Calculated properties

## BaTe (Pm-3m)
PBEsol results
remark: without LO-TO splitting
ω_max(Γ): 72 cm⁻¹

## MgCd2TeSe2 (C2/m)
LDA results
near-Fermi-level density of states (DOS, window half-width ≈ 0.4 eV): 0.239 states/eV per atom

## CInLaTi2 (P4/mmm), in the unit cell of LaTi2AlC
PBEsol results
frequency of the lowest Γ-point optical mode (negative values denote imaginary frequencies): -63.02 cm⁻¹

## ordered SrS0.5Se0.5 (P4/mmm)
r2SCAN results
volume: 29 Å³/atom

## Ni3Sn (P63/mmc), +1.6% biaxial strain in the (0001) plane, other dimensions held
r2SCAN results
remark: without LO-TO splitting
ω_max(Γ): 259 cm⁻¹

## AsBrCl5MgRb (P1)
BEEF-vdW results
enthalpy of formation: -1.5 eV atom⁻¹

## Zr2AgAl (P4/mmm), +0.5% uniaxial strain along [110]
EAM (force field) results
strain energy: 0.034 meV/atom
uniaxial stress (tension positive): 0.108 GPa

## Ga3W (Pmm2)
WC+SOC results
near-Fermi-level density of states (DOS, window half-width ≈ 0.2 eV): 0.376 states/eV per atom
average v_F: 5.103 10⁵ m/s

## O6Ru2Sr (P-31m), -1.5% (0001) biaxial strain
PBEsol results
remark: without LO-TO splitting
ω_max(Γ): 644 cm⁻¹
measured: unstrained O6Ru2Sr (layered hexagonal, Ru honeycomb, P-31m): highest zone-centre phonon 632.5 cm⁻¹ (powder, 300 K, polarized Raman)

## CdIn2SeTe3 (P1)
rev-vdW-DF2 results
remark: doubtful: it includes the strain energy of another functional's geometry
enthalpy of formation: -0.4 eV atom⁻¹

## HfLu3Pd4 (Cm), uniaxially strained by +1.6% along [001]
PET-OMat-S (machine-learned potential) results
strain energy: 1.376 meV/atom
uniaxial stress (tension positive): 1.297 GPa

## AlNbRh2 (P4/mmm), in the unit cell of MoRh2Al
PBEsol results
resistivity–mean free path product in the basal plane: 7.901 10⁻¹⁶ Ω m²
ρ_0λ along c: 8.173 10⁻¹⁶ Ω m²

## CuGa2Ni2RuTa2 (C222)
PBEsol+DMFT results
max. long-lived d moment (PM state): 0.096 μB
largest instantaneous d-shell moment m_inst: 1.470 μB
quasiparticle mass enhancement: 1.170

## GeHfO8Pb2 (Imm2)
DD-r²SCANH results
calculated band gap E_g: 2.2 eV

## InRbS4Y2 (P-6m2)
r2SCAN results
remark: without LO-TO splitting
ω_max(Γ): 311 cm⁻¹

## CdPd2Y (P6_3/mmc), pressurized to 9 GPa
HSE06 results
calculated band gap E_g: 0.0 eV